{"formula": "hafnium tantalum telluride (HfTaTe4)", "sg": "P2/m", "xc": "rev-vdW-DF2", "volume [Å³/atom]": 28.1}
{"formula": "thallium scandium aluminum fluoride (Tl2ScAlF8)", "sg": "I4/mmm", "xc": "r²SCAN", "volume [Å³/atom]": 15.7}
{"formula": "zinc-blende BP", "sg": "F-43m", "experiment": "volume 11.68 Å³/atom (diffraction)", "xc": "LDA", "volume [Å³/atom]": 11.4}
{"formula": "Ti2CN", "sg": "Cmmm", "xc": "PET-OMAD-S (machine-learned potential)", "volume [Å³/atom]": 9.6}
{"formula": "GeSi2", "sg": "P-3m1", "xc": "PET-MAD-S 1.6 (machine-learned potential)", "volume [Å³/atom]": 21.0}
{"formula": "ordered YAl2.5In0.5N4", "sg": "R-3m", "xc": "PET-OMAD-S+D3(BJ) (machine-learned potential)", "volume [Å³/atom]": 10.1}
{"formula": "GeBiSbTe4", "sg": "R3m", "xc": "rev-vdW-DF2", "volume [Å³/atom]": 31.8}
{"formula": "rutile SnO2", "sg": "P42/mnm", "experiment": "volume 11.92 Å³/atom (diffraction)", "xc": "rigid-ion Morse (force field)", "volume [Å³/atom]": 12.0}
{"formula": "BiSbSeTe2", "sg": "R3m", "xc": "PBE+D3(BJ)", "volume [Å³/atom]": 30.5}
{"formula": "Ag-Cu-Ni-Sn compound AgCuNiSn", "sg": "F-43m", "xc": "r²SCAN", "volume [Å³/atom]": 14.9}
{"formula": "Nb-Mo compound NbMo", "sg": "Cmmm", "xc": "r²SCAN", "volume [Å³/atom]": 16.7}
{"formula": "W", "experiment": "volume 15.85 Å³/atom (diffraction)", "xc": "r²SCAN", "volume [Å³/atom]": 15.7}
{"formula": "AlB3N2P2", "sg": "Cm", "xc": "r²SCAN", "volume [Å³/atom]": 10.1}
{"formula": "yttrium scandium nitride (YSc5N6)", "sg": "Cmmm", "xc": "r²SCAN", "volume [Å³/atom]": 12.1}
{"formula": "Li-Zr-Nb-Cu compound LiZrNbCu", "sg": "Pmm2", "xc": "MACE-MPA-0 (machine-learned potential)", "volume [Å³/atom]": 16.7}
{"formula": "frohbergite (FeTe2)", "experiment": "volume 21.44 Å³/atom (diffraction)", "xc": "SevenNet-l3i5 (machine-learned potential)", "volume [Å³/atom]": 21.3}
{"formula": "SnSiO4", "sg": "C2", "xc": "GGA-PBEsol", "volume [Å³/atom]": 17.7}
{"formula": "BaPbSO6", "sg": "F-43m", "xc": "GGA-PBEsol", "volume [Å³/atom]": 15.5}
{"formula": "ordered Ta0.5Nb0.5As0.5P0.5", "sg": "Imm2", "xc": "PET-OMat-S (machine-learned potential)", "volume [Å³/atom]": 16.9}
{"formula": "ScInGaN3", "sg": "Cm", "xc": "GGA-PBEsol", "volume [Å³/atom]": 11.4}
{"formula": "NiClBr", "sg": "R3m", "xc": "PBE+D3(BJ)", "volume [Å³/atom]": 21.3}
{"formula": "niobium titanium nitride (Nb4TiN5)", "sg": "I4/mmm", "xc": "GGA-PBE", "volume [Å³/atom]": 10.6}
{"formula": "MoSiC2", "sg": "P3m1", "xc": "r²SCAN", "volume [Å³/atom]": 11.6}
{"formula": "lanthanum iridium silicide (LaIrSi3)", "sg": "I4mm", "experiment": "volume 18.04 Å³/atom (diffraction)", "xc": "GGA-PBE", "volume [Å³/atom]": 18.3}